formula, symmetry, system, functional, remark, result, measured
Rb2Zn3GeAs4, C222, -, MS2, doubtful, density of states N(E) averaged over approximately EF ± 0.2 eV 0.097 states/eV per atom, -
PdSb2, C2/c, -3.6% biaxial strain in the (001) plane, GGA-PBEsol, -, volume 23.7 Å³ per atom, unstrained PdSb2 (Pa-3): volume 22.45 Å³/atom (diffraction)
Sr₂CaTi₃O₉, P4/mmm, under an applied pressure of 1.5 GPa, LAK, -, calculated Eg^dir 2.974 eV, -
RuMo₂Si₆, P-3m1, -, rSCAN, -, density of states N(E) averaged over approximately EF ± 0.2 eV 0.519 states/eV per atom, -
PtNiCo₂, P4mm, using the PtNiSi₂ cell parameters, GGA-PBEsol, -, Drude ħω_p (c-axis component) 6.451 eV; orientationally averaged ρλ figure of merit 7.226 10⁻¹⁶ Ω m²; basal-plane ρλ 8.292 10⁻¹⁶ Ω m²; product of resistivity and electron mean free path along the c direction 5.747 10⁻¹⁶ Ω m², -
CrMnSi₂, P2₁, uniaxial strain ε = +1% along [010], GGA-PBE, -, first-shell Mn bond distance (max.) 2.824 Å; average lateral strain -0.237 %, -
SnZn₃O₄, C2/m, -, r²SCAN, -, calculated Eg^dir 1.492 eV, -
CdHgS2, P3m1, +2.4% biaxial strain in the (10-10) plane, HSE06@PBE, -, calculated energy gap 0.98 eV, -
Sr₄AgCuO₈, C2/m, "biaxially strained by -4.5% in the (001) plane, cell otherwise fixed", GGA-PBE, -, strain energy per atom 51.14 meV atom⁻¹; mean in-plane stress σ∥ (positive = tensile) -14.34 GPa, -
HfZr3O8, Amm2, at 5 GPa, WC, -, electron effective mass 0.80 m0, -
zirconium orthosilicate, Cmmm, -, MACE-MPA-0 (machine-learned potential), -, volume 10.5 Å³ per atom, ZrSiO4 (I41/amd): volume 10.99 Å³/atom (diffraction)
TiCrCo₂Sb₂, R3m, -, GGA-PBEsol, -, formation energy from the elements -0.32 eV/atom, -
Ta2O5, Pbam, -, GGA-PBEsol, -, calculated Eg^dir 3.033 eV, "Ta2O5 (Amm2): band gap 4.0 eV (powder, diffuse reflectance)"
α-quartz silicon dioxide, P3₂21, "biaxial ε∥ = -1%, (0001) plane", GGA-PBEsol, -, a-axis length 4.909 Å; length of lattice vector c 5.464 Å; calculated density 2.625 g cm⁻³; average nearest-neighbor distance ⟨dNN⟩ 1.620 Å; minimum first-shell coordination distance d_min of O 1.620 Å; first-shell O bond distance (max.) 1.625 Å, "unstrained SiO2 (α-quartz, P3121): density 2.648 g/cm³; unstrained SiO2 (α-quartz, P3221): a = 4.914, c = 5.405 Å"
fluorite-type Al₂Cu, -, -, GGA-PBE, without LO-TO splitting, highest optical phonon frequency at Γ 272 cm^-1, -
L10 iron platinum, P4/mmm, -, r²SCAN, -, density of states N(E) averaged over approximately EF ± 0.2 eV 0.613 states/eV per atom; spin polarisation near the Fermi level -54.70 %; largest on-site spin moment 3.239 μ_B, "ordered moment 2.8 μB (for Fe, by neutron diffraction, on a bulk sample)"
BiSbS3, R3m, on the lattice of BiSbSe3, B3PW91, -, calculated energy gap 1.37 eV, -
sphalerite zinc(II) selenide, -, -, PBE+D3(BJ), -, calculated energy gap 1.25 eV, "band gap 2.82 eV (zincblende, direct)"
W2Se3Te, -, "sheet, -1% biaxial strain in its plane", HSE, doubtful, valence band maximum below the vacuum level 5.53 eV, -
LaFeO3, R-3c, spins ferromagnetic, GGA-PBEsol, -, volume 11.2 Å³ per atom, LaFeO3 (Pnma): volume 12.11 Å³/atom (diffraction)
Ga₈P₃As₅, P2, uniaxial strain ε = -2.25% along [100], GGA-PBEsol, -, electron effective mass 0.06 m0, -
Ta₂NbC₃, Immm, uniaxial strain ε = -2.4% along [100], MACE-MPA-0 (machine-learned potential), -, strain energy per atom 10.38 meV atom⁻¹; applied uniaxial stress (σ > 0 for tension) -12.40 GPa, -
ZrMoCSi, R3m, -, LAK, -, density of states N(E) averaged over approximately EF ± 0.2 eV 0.263 states/eV per atom; mean Fermi velocity ⟨vF⟩ 3.112 10⁵ m/s, -
HfTiN₂, P4/mmm, "biaxially strained by +3% in the (001) plane, cell otherwise fixed", PET-OMat-S (machine-learned potential), -, lowest zone-centre optic mode frequency (negative when imaginary) 180.5 cm^-1, -